AgHgI2 (space group P3m1) was studied in PET-OMAD-S (machine-learned potential) (remark: without LO-TO splitting), where its highest phonon wavenumber at q = 0 (without LO–TO splitting) equals 114 cm^-1.
Nb2WCrN4 (space group Fmm2) was studied in PBEsol, where its unit-cell edge length a equals 5.584 Å, its cell length b equals 5.710 Å, its unit cell dimension c equals 9.938 Å, its ρ_calc equals 10.01 g/cm³ and its mean NN distance equals 2.133 Å.
Within SevenNet-0+D3(BJ) (machine-learned potential), ordered Sr0.5Ba0.5HfO3 (space group P4/mmm) is found to have an E_f of -3.50 eV atom⁻¹.
Within PBE, KScNb2O6 (space group P4/mmm) (pressurized to 20 GPa) is found to have a near-Fermi-level density of states (DOS, window half-width ≈ 0.2 eV) of 0.449 states/eV per atom.
Pb2FeNbO6 (space group P4/mmm) was studied in PBE (remark: doubtful), where its atomic volume equals 13.1 Å^3/atom.
PtOS (space group P3m1) was studied in rev-vdW-DF2, where its E_f equals -0.50 eV atom⁻¹.
LuMn4Si2 (space group P42/mnm) was studied in PBE, where its atomic volume equals 13.2 Å^3/atom.
ordered Ba0.5Ca0.5ZrO3 (space group Amm2) was studied in LDA (remark: doubtful), where its hole effective mass (harmonic mean over directions) equals 1.786 m_e.
Ni2Cu2N (space group P4/mmm) (-0.8% axial strain in the [110] direction) was studied in PBE (remark: doubtful), where its near-Fermi-level density of states (DOS, window half-width ≈ 0.2 eV) equals 0.616 states/eV per atom and its degree of spin polarisation around E_F equals -38.22 %.
LaCuNCl (space group R3m) (pressurized to 6 GPa) was studied in PBE, where its relative volume change equals -8.023 %.
ordered Ba0.5Sr0.5ZrO3 (space group Imm2) (uniaxially strained by +2.4% along [001], zero transverse strain) was studied in SevenNet-l3i5 (machine-learned potential), where its strain energy equals 7.068 meV/atom and its axial stress under uniaxial loading (tensile positive) equals 6.211 GPa.
La2ScAlO6 (space group R-3) (under biaxial strain of +1.6% in the (0001) plane) was studied in PBEsol, where its out-of-plane strain normal to (0001) equals -1.030 %.
Within PBE+D3(BJ), In5GaTe2Se4 (space group P3m1) (+1.2% biaxial strain in the (0001) plane) is found to have a unit-cell edge length a of 4.143 Å, a unit cell dimension c of 24.78 Å, a ρ_calc of 5.477 g/cm³, a mean NN distance of 2.707 Å, a minimum distance from Ga to its nearest neighbors of 2.596 Å and a largest Ga–ligand distance in the first coordination shell of 2.638 Å.
La2Ni2I (space group P-6m2) (under biaxial strain of -0.75% in the (11-20) plane) was studied in PBE, where its atomic volume equals 26.5 Å^3/atom.
WTaS4 (space group Pm) (in the WReS4 lattice) was studied in PBEsol, where its near-Fermi-level density of states (DOS, window half-width ≈ 0.4 eV) equals 0.420 states/eV per atom.
ordered AlP0.875As0.125 (space group Pmm2) was studied in GFN1-xTB (tight binding), where its bulk modulus B_0 equals 69 GPa.
Measurements on YTaO4 (phase not stated) find an optical gap of 5.0 eV (luminescence excitation spectrum). YTaO4 (space group P-4m2) was studied in PBEsol, where its computed band gap equals 2.36 eV.
Within PBE, CSi2 (space group P-3m1) is found to have an atomic volume of 13.3 Å^3/atom.
Within PBEsol, Ba2AlTaO6 (space group P4/mmm) is found to have a Θ_D (elastic) of 550.4 K.
ordered CdS0.75Se0.25 (space group P3m1) was studied in PBE+D3(BJ), where its atomic volume equals 25.6 Å^3/atom.
Zr2AlS3 (space group P-3m1) (pressurized to 0.5 GPa) was studied in PBE, where its near-Fermi-level density of states (DOS, window half-width ≈ 0.2 eV) equals 0.336 states/eV per atom.
In3GaSb4 (space group P-43m) was studied in PBE+D3, where its computed band gap equals 0.00 eV.
AlB5N4P2 (space group Cm) (pressurized to 4 GPa) was studied in PBEsol, where its computed band gap equals 0.34 eV.
Within PBE, Ti2NbCN2 (space group P3m1) is found to have an E_f of -1.31 eV atom⁻¹.
BaScSiH (space group P-6m2) was studied in PET-OMat-S (machine-learned potential), where its lowest zone-centre optic mode frequency (negative when imaginary) equals 97.06 cm^-1.
Within HSE06@PBE, BaPbSn2O6 (space group P4/mmm) (+1.6% axial strain in the [110] direction) is found to have a computed E_g^dir of 3.398 eV.
ordered In0.25Ga0.75As0.75P0.25 (space group Amm2) was studied in MACE-MPA-0 (machine-learned potential), where its E_f equals -0.30 eV atom⁻¹.
ordered Hf0.5Ti0.5S2 (space group P-3m1) (under biaxial strain of +2% in the (0001) plane) was studied in PBE+D3(BJ), where its strain energy equals 7.520 meV/atom and its mean in-plane stress σ_∥ (positive = tensile) equals 3.183 GPa.
In the lab, Fe3Ga (Pm-3m) shows a = 3.679 Å (diffraction). Within PBE, L12 Fe3Ga is found to have a unit-cell edge length a of 3.656 Å, a ρ_calc of 8.062 g/cm³ and a mean NN distance of 2.585 Å.
Within LDA, HO (space group P41212) is found to have a computed band gap of 4.11 eV.
ordered ZnS0.8Se0.2 (space group R3m) was studied in PBE+D4, where its electron band mass equals 0.16 m_e.
NbVN2 (space group Pmm2) (+2.25% biaxial strain in the (001) plane) was studied in r2SCAN, where its atomic volume equals 10.1 Å^3/atom.